First-principles data

La$_2$RhCd (#225)
functional: r2SCAN
net spin moment: 0.00 μ_B/atom

SrCo3O6 (C2/m)
functional: r2SCAN
remark: the magnetic order is undecided
largest atom-resolved magnetic moment: 0.25 μB
saturation magnetization: 0.00 T
spin polarization ratio at the Fermi energy (absolute value): 0.0 %
energy gain of the FM state over the most stable alternative spin configuration: 0.0 meV per magnetic atom

GeSi$_2$O$_6$ (#24)
functional: r2SCAN
net spin moment: 0.00 μ_B/atom

HfZrBe$_2$B$_2$ (#47)
functional: r2SCAN
E$_{form}$: -0.61 eV per atom

LaAlSiTe (#164)
functional: r2SCAN+rVV10
modulus of rigidity (G): 17 GPa
tensile modulus: 43.9 GPa

AlO(OH) (Cmc21)
functional: r2SCAN
E$_{form}$: -2.49 eV per atom
experimental value: formation enthalpy -995.3 kJ/mol (powder, high-temperature oxide-melt calorimetry)

TiZn$_3$Ga$_2$ (#129)
functional: r2SCAN
average volume per atom: 14.8 A^3/atom

TiW$_2$Re$_2$C$_4$ (#166), spin polarisation off
functional: r2SCAN
average volume per atom: 10.8 A^3/atom